DFT results

Crystal & Symmetry & Case & Functional & Remark & Result & expt. \\
\hline
thortveitite-type scandium pyrogermanate & - & beryllium atom occupying a germanium lattice site, 1/6 substitution & DD-r2SCANH & - & calculated largest energy gap near the Fermi level 3.750 eV; calculated energy gap between occupied and unoccupied states 3.052 eV; total spin moment m$_{s}$ of the cell 2 μB; largest local spin magnetic moment μ$_{spin}$ 0.521 μB & - \\
Ga2Al2P3As & P3m1 & - & PBEsol+D3 & - & calculated largest energy gap near the Fermi level 1.319 eV; calculated energy gap between occupied and unoccupied states 1.319 eV & - \\
monoclinic Cd$_{2}$Ge$_{2}$P$_{3}$As & C2, no. 5 & tellurium atom occupying an arsenic lattice site, 1/4 substitution & HSE06 & - & calculated largest energy gap near the Fermi level 1.152 eV; calculated energy gap between occupied and unoccupied states 0.000 eV & - \\
orthorhombic Cu$_{2}$BaS$_{2}$ & Pnma, no. 62 & neutral sulfur vacancy (site 2 of 2), periodic cell with 40 atoms & HSE06 & - & calculated largest energy gap near the Fermi level 1.424 eV; calculated energy gap between occupied and unoccupied states 1.424 eV & undoped Cu2BaS2 (α, Pnma): band gap 2.3 eV \\
monoclinic Ag$_{2}$BaSiSe$_{2}$Te$_{2}$ & C2, no. 5 & - & MN12-SX & - & calculated largest energy gap near the Fermi level 1.185 eV; calculated energy gap between occupied and unoccupied states 1.185 eV & - \\
triclinic MnCr$_{2}$S$_{4}$ (manganese thiochromite) & P$\bar{1}$, no. 2 & neutral native manganese interstitial, periodic cell with 28 atoms & HSE06 & doubtful: the moment doesn't fit the electron count, so bands are partly filled on this k-mesh & calculated largest energy gap near the Fermi level 0.669 eV; calculated energy gap between occupied and unoccupied states 0.000 eV; total spin moment m$_{s}$ of the cell 3.5 μB; largest local spin magnetic moment μ$_{spin}$ 4.301 μB & - \\
rhombohedral Ti$_{3}$La$_{4}$O$_{12}$ & R$\bar{3}$, no. 148 & - & GGA-PBEsol & - & calculated largest energy gap near the Fermi level 2.989 eV; calculated energy gap between occupied and unoccupied states 2.989 eV & band gap 3.95 eV (powder, diffuse reflectance onset) \\
orthorhombic Ga$_{6}$PAs$_{5}$ & Pmm2, no. 25 & - & r2SCAN0 & - & calculated largest energy gap near the Fermi level 2.337 eV; calculated energy gap between occupied and unoccupied states 2.337 eV & - \\
triclinic AlGa$_{5}$P$_{5}$As & P1, no. 1 & oxygen atom occupying a phosphorus lattice site (site 4 of 5), 1/10 substitution & HSE06 & - & calculated largest energy gap near the Fermi level 0.252 eV; calculated energy gap between occupied and unoccupied states 0.136 eV; total spin moment m$_{s}$ of the cell 1 μB; largest local spin magnetic moment μ$_{spin}$ 0.341 μB & - \\
Ruddlesden-Popper strontium orthotitanate & I4/mmm, no. 139 & cerium atom occupying a strontium lattice site, 1/10 substitution & r²SCAN & - & calculated largest energy gap near the Fermi level 2.671 eV; calculated energy gap between occupied and unoccupied states 0.000 eV & undoped Sr2TiO4 (I4/mmm): band gap 3.52 eV (powder, 295 K, diffuse reflectance) \\
monoclinic CuScSrTe$_{3}$ & P2$_{1}$/m, no. 11 & neutral tellurium-on-copper antisite, periodic cell with 24 atoms & HSE06 & - & calculated largest energy gap near the Fermi level 0.334 eV; calculated energy gap between occupied and unoccupied states 0.000 eV & - \\
NbO2I & - & sheet & MGGAC & - & calculated largest energy gap near the Fermi level 1.546 eV; calculated energy gap between occupied and unoccupied states 1.546 eV & - \\
cubic Al$_{4}$Mn$_{3}$YO$_{12}$ & Im$\bar{3}$, no. 204 & lead atom occupying a manganese lattice site, 1/6 substitution & r²SCAN & not the ground state; doubtful: the cells may be in different spin or electronic states, so their differences needn't come from the stated change & calculated largest energy gap near the Fermi level 1.249 eV; calculated energy gap between occupied and unoccupied states 0.179 eV & - \\
triclinic Mo$_{3}$WS$_{3}$Se$_{5}$ & P1, no. 1 & neutral selenium-on-sulfur antisite (site 3 of 3), periodic cell with 24 atoms & HSE06+D3 & - & calculated largest energy gap near the Fermi level 1.471 eV; calculated energy gap between occupied and unoccupied states 1.471 eV & - \\
sodalite-type tetracalcium trialuminate & - & rhodium atom occupying an aluminum lattice site, 1/12 substitution & HISS & doubtful & calculated largest energy gap near the Fermi level 3.629 eV & - \\
monoclinic Mn$_{3}$K$_{2}$S$_{4}$ & P2/c, no. 13 & neutral manganese vacancy (site 2 of 2), periodic cell with 36 atoms & HSE06 & not the ground state & calculated largest energy gap near the Fermi level 2.157 eV; calculated energy gap between occupied and unoccupied states 0.000 eV; total spin moment m$_{s}$ of the cell 53 μB; largest local spin magnetic moment μ$_{spin}$ 4.420 μB & - \\
orthorhombic MoBr$_{3}$ (molybdenum tribromide) & Pmmn, no. 59 & - & MS1 & - & calculated largest energy gap near the Fermi level 1.846 eV; calculated energy gap between occupied and unoccupied states 1.846 eV & - \\
ScAgV2O7 & C2 & - & AK13 & - & calculated largest energy gap near the Fermi level 1.929 eV; calculated energy gap between occupied and unoccupied states 1.929 eV & - \\
tetragonal GaZn$_{2}$LiS$_{4}$ & I$\bar{4}$2m, no. 121 & - & LDA & - & calculated largest energy gap near the Fermi level 2.337 eV; calculated energy gap between occupied and unoccupied states 2.337 eV & - \\
α-tungsten(VI) oxide & P4/ncc, no. 130 & palladium atom occupying a tungsten lattice site, 1/8 substitution & r2SCAN+rVV10 & - & calculated largest energy gap near the Fermi level 0.697 eV; calculated energy gap between occupied and unoccupied states 0.000 eV & undoped WO3 (P21/c): band gap 2.7 eV \\
rhombohedral CaSnO$_{3}$ (calcium tin oxide) & R$\bar{3}$, no. 148 & platinum atom occupying a tin lattice site, 1/8 substitution & HSE06 & - & calculated largest energy gap near the Fermi level 4.142 eV; calculated energy gap between occupied and unoccupied states 4.142 eV & undoped CaSnO3 (R-3): band gap 4.4 eV (powder, optical absorption) \\
Sn2WMo2S10 & P1 & neutral W-on-Mo antisite, 30-atom cell & LDA & - & calculated largest energy gap near the Fermi level 0.310 eV; calculated energy gap between occupied and unoccupied states 0.310 eV & - \\
tetragonal NbHf$_{2}$ScO$_{8}$ & I$\bar{4}$, no. 82 & neutral hafnium vacancy (4-fold site), periodic cell with 24 atoms & DSH & doubtful & calculated largest energy gap near the Fermi level 3.758 eV & - \\
BaBe2ZnB2O6F2 & P-3 & N substituting for O, 16.7% N & GW (G0W0 from r2SCAN) & - & calculated largest energy gap near the Fermi level 3.750 eV; calculated energy gap between occupied and unoccupied states 3.750 eV & - \\